Simulation summary

- cubic Ag₃AlO₄ [P4̄3n, #218]: r2SCAN mean atomic volume 13 Å3/atom
- tetragonal Na₄Ag₂FeCl₈ [I4/mmm, #139]: r²SCAN+rVV10 mean atomic volume 22 Å3/atom
- tetragonal RbKCaSnO₄ [I4̄, #82]: HSE06 mean atomic volume 20 Å3/atom
- Ba2Ir9Al9 [P4/nmm]: r²SCAN+rVV10 mean atomic volume 18 Å3/atom
- monoclinic Sr₃CuNb₂O₉ [C2/m, #12]: r²SCAN+U+rVV10 mean atomic volume 13 Å3/atom
- MgTiRuPt [F-43m]: r2SCAN mean atomic volume 15 Å3/atom
- rhombohedral Cs₆Rb₈Si₄Te₃F₂₄ [R3̄m, #166]: r2SCAN mean atomic volume 25 Å3/atom
- orthorhombic YIrAl₂ [Cmcm, #63]: r2SCAN mean atomic volume 19 Å3/atom
- triclinic Li₂Mo₃Se₄ [P1, #1]: r²SCANh mean atomic volume 19 Å3/atom
- orthorhombic BaNb₈O₁₄ [Pbam, #55]: HSE06 mean atomic volume 12 Å3/atom
- rhombohedral LaIr₄Sn₃Sb₉ [R3, #146]: r²SCAN+rVV10 mean atomic volume 24 Å3/atom
- LiInO2 [R-3m]: r2SCAN mean atomic volume 11 Å3/atom
- BaSrAlSbO6 [F-43m]: r2SCAN mean atomic volume 12 Å3/atom
- monoclinic Sc₅Zr₂Ta₃Os₁₀ [C2/m, #12]: r2SCAN mean atomic volume 16 Å3/atom
- HoRh2P2 [I4/mmm]: r2SCAN mean atomic volume 15 Å3/atom
- CuTi12N10 [P2/m]: r2SCAN mean atomic volume 10 Å3/atom
- monoclinic Ag₂SiS₃ [P2₁/c, #14]: HSE06 mean atomic volume 22 Å3/atom
- triclinic Mg₄HfSn₄GeF₃₀ [P1̄, #2]: r2SCAN mean atomic volume 14 Å3/atom
- tetragonal ThCr₄C₄ [I4/m, #87]: r2SCAN mean atomic volume 12 Å3/atom
- monoclinic BaSr₁₁Fe₈O₂₄ [C2/m, #12]: r²SCAN+U mean atomic volume 14 Å3/atom
- monoclinic ordered Cd₀.₁₂₅Zn₀.₈₇₅P₂ [C2, #5]: r²SCAN+rVV10 mean atomic volume 20 Å3/atom
- rhombohedral NaAlS₂ [R3̄m, #166]: r²SCAN+rVV10 mean atomic volume 18 Å3/atom
- rhombohedral NaNbO₃ [R3c, #161]: HSE06+D3 mean atomic volume 12 Å3/atom; vs experimental value: volume 11.93 Å³/atom (84 K, diffraction)
- triclinic Mo₄S₃₅ [P1̄, #2]: r²SCAN+D4 mean atomic volume 22 Å3/atom